Simulation summary

- wurtz-stannite MgCu2SiSe4: DFT-HSE06 calculated minimum direct energy gap 2.11 eV, density 4.61 g/cm3, decomposition energy (negative if stable) -16 meV/atom; vs experimental value: density 4.676 g/cm³ (orthorhombic, single crystal, calculated from X-ray cell)
- Hf4Y4N7F (space group R3m), spin-paired calculation: DFT-r2SCAN cell volume per atom 13.0 Å³ per atom
- perovskite neodymium orthochromite, (111) face: DFT-r2SCAN (remark: may be polar) surface formation energy 1.91 J/m²
- Sr2Rh2Ga intermetallic (space group C2/c), (100) face: r²SCAN+rVV10 surface formation energy 1.05 J/m²
- Sm2Zr2O7 (space group Fd-3m): DFT-HSE06 (remark: 4f levels left out) calculated band gap 4.84 eV
- α-WLa2O6, (110) face: DFT-r2SCAN surface formation energy 0.84 J/m²
- InHgAsSe (space group R3m): r²SCAN+rVV10 formation energy from the elements -0.32 eV/atom
- γ-WFe2O6: DFT-r2SCAN cell volume per atom 10.5 Å³ per atom; vs experimental value: volume 10.59 Å³/atom (diffraction)